DFT results

Calculations on monoclinic GaAl5As5Sb [Pm, No. 6] with hybrid DFT (HSE06) yield a calculated widest gap near the Fermi level of 1.482 eV and a calculated gap between filled and empty levels of 1.482 eV.
Calculations on Te substituting for Sb in In3AlP3Sb [Cm] (1 in 4) with mBEEF yield a calculated widest gap near the Fermi level of 0.802 eV and a calculated gap between filled and empty levels of 0.000 eV.
With hybrid DFT (HSE06), we obtain for a gallium-on-tin substitution in monoclinic SnGeSi2O8 [P2/m, No. 10] (1 in 4) a calculated widest gap near the Fermi level of 4.660 eV and a calculated gap between filled and empty levels of 0.000 eV.
Experiment gives GaN (F-43m) a band gap of 3.3 eV (cubic). With DFT (r2SCAN), we obtain for zinc-blende gallium nitride [F-43m, No. 216] a calculated widest gap near the Fermi level of 2.169 eV and a calculated gap between filled and empty levels of 2.169 eV.
Calculations on orthorhombic MgCu2SiSe4 [Pmn2_1, No. 31] with B3LYP yield a calculated widest gap near the Fermi level of 2.227 eV and a calculated gap between filled and empty levels of 2.227 eV.
As measured, undoped Y2O3 (Ia-3) has a band gap of 5.6 eV (approximate). With HISS, we obtain for a selenium-on-oxygen substitution in cubic yttria [Ia-3, No. 206] (1 in 24) (remark: doubtful: the cell isn't fully relaxed) a calculated widest gap near the Fermi level of 4.935 eV and a calculated gap between filled and empty levels of 4.935 eV.
With DFT (PBEsol), we obtain for K2SiP2 [Ibam] a calculated widest gap near the Fermi level of 1.149 eV and a calculated gap between filled and empty levels of 1.149 eV.
With DD-PBE0, we obtain for Zn substituting for Ga in YGaAl2N4 [Pm] (1 in 4) a calculated widest gap near the Fermi level of 2.359 eV, a calculated gap between filled and empty levels of 0.830 eV, a net spin moment of the cell of 1 μB and a largest spin moment on one atom of 0.221 μB.
Calculations on a niobium-on-germanium substitution in orthorhombic Fr2GeP2 [Ibam, No. 72] (25% Nb) with HSE06+SOC yield a calculated widest gap near the Fermi level of 0.846 eV, a calculated gap between filled and empty levels of 0.846 eV, a net spin moment of the cell of 0.998 μB, a largest spin moment on one atom of 0.637 μB and a largest orbital moment on one atom, in size of 0.004 μB.
Calculations on Ca substituting for Ba in BaSr2O3 [Immm] (20% Ca) with DD-r2SCANH yield a calculated widest gap near the Fermi level of 5.352 eV and a calculated gap between filled and empty levels of 5.352 eV.
Measurements on BiNbO4 (P-1) find an optical gap of 3.36 eV (at an unstated temperature, by diffuse reflectance, on a polycrystal). Calculations on a gadolinium-on-niobium substitution (site 2 of 2) in triclinic bismuth niobate (1 in 4) with PBEsol+U yield a calculated widest gap near the Fermi level of 1.264 eV and a calculated gap between filled and empty levels of 1.176 eV.
With hybrid DFT (HSE06), we obtain for an oxygen-on-chlorine substitution (next to 1 Mn) in tetragonal rubidium tetrachloromanganate(II) (Rb2MnCl4) [I4/mmm, No. 139] (1 in 16) a calculated widest gap near the Fermi level of 3.084 eV, a calculated gap between filled and empty levels of 3.084 eV, a net spin moment of the cell of 1 μB and a largest spin moment on one atom of 4.587 μB.
With DFT (PBEsol), we obtain for rhombohedral barium nickel vanadate (BaNi2V2O8) [R-3, No. 148] a calculated widest gap near the Fermi level of 1.001 eV and a calculated gap between filled and empty levels of 1.001 eV.
Calculations on a neutral oxygen monovacancy (site 1 of 10) in triclinic tantalum niobium oxide (Ta3NbO10) [P1, No. 1] (28-atom cell) with DD-RSH-CAM yield a calculated widest gap near the Fermi level of 2.692 eV and a calculated gap between filled and empty levels of 2.326 eV.
With TASK, we obtain for a bromine-on-oxygen substitution (2-fold site) in palmierite-type Ba3Nb2O8 (1 in 16) a calculated widest gap near the Fermi level of 4.719 eV and a calculated gap between filled and empty levels of 0.000 eV.
As measured, Bi2O3 (α, monoclinic, P21/c) has a band gap of 2.8 eV. With N12, we obtain for HP-bismuth(III) oxide [P31c, No. 159] a calculated widest gap near the Fermi level of 1.726 eV and a calculated gap between filled and empty levels of 1.726 eV.
With hybrid DFT (HSE06), we obtain for Ga4Al3As6Sb [Cm] a calculated widest gap near the Fermi level of 0.760 eV and a calculated gap between filled and empty levels of 0.760 eV.
Calculations on monoclinic beryllium mercury zinc selenide (Be2HgZnSe4) [Cm, No. 8] with hybrid DFT (HSE06) yield a calculated widest gap near the Fermi level of 2.094 eV and a calculated gap between filled and empty levels of 2.094 eV.
Calculations on a neutral K vacancy in KGeH3 [Pmn21] (40-atom cell) with DFT (PBEsol) yield a calculated widest gap near the Fermi level of 2.214 eV and a calculated gap between filled and empty levels of 0.000 eV.
With B3LYP, we obtain for a selenium-on-chlorine substitution (site 1 of 2) in tetragonal Rb2ReFCl5 [I4mm, No. 107] (1 in 20) a calculated widest gap near the Fermi level of 2.114 eV, a calculated gap between filled and empty levels of 2.114 eV, a net spin moment of the cell of 9 μB and a largest spin moment on one atom of 1.624 μB.
Calculations on monoclinic rubidium potassium gold antimonide (RbKAuSb) [P2_1/m, No. 11] with M11 yield a calculated widest gap near the Fermi level of 5.749 eV and a calculated gap between filled and empty levels of 5.749 eV.
As measured, undoped ZnSiAs2 (chalcopyrite, I-42d) has a band gap of 1.74 eV (300 K). Calculations on a nickel-on-zinc substitution in chalcopyrite zinc silicon arsenide (1 in 8) with hybrid DFT (HSE06) (remark: doubtful) yield a calculated widest gap near the Fermi level of 0.795 eV.
Calculations on neutral antisite indium on the gallium sublattice (site 1 of 2) in monoclinic indium gallium aluminum antimonide (InGaAlSb3) [Pm, No. 6] (48-atom cell) with DD-PBE0 yield a calculated widest gap near the Fermi level of 0.529 eV and a calculated gap between filled and empty levels of 0.529 eV.
With hybrid DFT (HSE06), we obtain for neutral antisite vanadium on the nickel sublattice in monoclinic Ni2VPO7 [Cm, No. 8] (33-atom cell) a calculated widest gap near the Fermi level of 2.232 eV, a calculated gap between filled and empty levels of 2.232 eV, a net spin moment of the cell of 13 μB and a largest spin moment on one atom of 1.770 μB.